Simulation summary

Within r²SCAN, Li₃Ca₂Ni₃N₃ (lithium calcium nickel nitride) (P-62m, #189) (remark: the magnetic order is undecided) is found to have a site magnetic moment (max.) of 0.43 μB, a saturation magnetisation μ_0M_s of 0.11 T, a magnitude of the spin polarisation of the Fermi-level density of states of 4 % and a min(E_non-FM) − E_FM of 2 meV per magnetic atom.
Within r²SCAN, the Dy-Cu-Sn compound DyCuSn (P6₃mc, #186) is found to have a density of 8.96 g cm⁻³, a decomposition energy (negative if stable) of -84 meV atom⁻¹ and a density of states at the Fermi level of 0.12 per eV per atom.
FeV₂O₆ (iron vanadium oxide) (C2/c, #15) was studied in r²SCAN+U, where its site magnetic moment (max.) equals 3.44 μB, its saturation magnetisation μ_0M_s equals 0.00 T and its min(E_non-FM) − E_FM equals -1 meV per magnetic atom.
Within r²SCAN, Cu2TeS (Pca21) is found to have a total magnetic moment per atom of 0.00 μ_B/atom.
Experimentally, CdO (Fm-3m) has a volume of 12.95 Å³/atom (diffraction). Within HSE06, CdO (Fm-3m) is found to have a mean atomic volume of 13.0 Å³ per atom.
Within HSE06, Mg₂AsF (Pmmn, #59) is found to have a calculated E_g of 0.73 eV.
Within r²SCAN, the Mg-Co-Ni compound MgCoNi (Amm2, #38) is found to have a bulk modulus B of 128 GPa.
Within r²SCAN+DMFT at 600 K with J = 0.4 eV and a fixed double counting, paramagnetic, the Fe-Co compound FeCo₄ (I4/m, #87) (j: 0.4, double counting: fixed, bands: r2scan, kelvin: 600) is found to have a paramagnetic DMFT band gap of 0.0 eV, a max. long-lived local moment m_z (DMFT, PM phase) of 0.97 μB and a largest unscreened (instantaneous) local moment along one axis within DMFT of 1.87 μB.
Within r²SCAN+rVV10, Zn₅TeSe₄ (I-4, #82) is found to have a total magnetic moment per atom of 0.00 μ_B/atom.
RaSi (radium silicide) (Cmcm, #63) was studied in the RPA on formation and cohesion (on r²SCAN's orbitals), where its RPA cohesive energy equals 3.24 eV per atom and its ACFDT-RPA formation energy equals -0.316 eV per atom.
Within r²SCAN, the (11-26) surface of PbZnF6 (R-3) (remark: perhaps lowered by a distortion) is found to have a surface energy γ of 0.50 J/m2.
Experiment gives Sr2CrOsO6 (R-3) a saturation moment per atom of 0.022 μB (polycrystal, 4.5 K, vibrating-sample magnetometry up to 35 T). Sr₂CrOsO₆ (strontium chromium osmium oxide) (R-3, #148) was studied in r²SCAN, where its total magnetic moment per atom equals 0.00 μ_B/atom.
the Cs-K-Au compound CsK₂Au₇ (Cmmm, #65) was studied in r²SCAN, where its bulk modulus B equals 53 GPa.
the Fe-Co-Ga compound Fe₄CoGa (P4/mmm, #123) was studied in r²SCAN, where its site magnetic moment (max.) equals 2.92 μB, its saturation magnetisation μ_0M_s equals 1.99 T, its magnitude of the spin polarisation of the Fermi-level density of states equals 43 % and its min(E_non-FM) − E_FM equals 8 meV per magnetic atom.
Ba₃ZrNb₂O₉ (barium zirconium niobium oxide) (P-3m1, #164) was studied in r²SCAN (remark: the magnetic order is undecided), where its site magnetic moment (max.) equals 0.11 μB, its saturation magnetisation μ_0M_s equals 0.03 T, its magnitude of the spin polarisation of the Fermi-level density of states equals 4 % and its min(E_non-FM) − E_FM equals 0.0 meV per magnetic atom.
Within HSE06, Sr₅B₄TeO₁₄ (P4/mnc, #128) is found to have a calculated direct gap E_g^dir of 4.84 eV.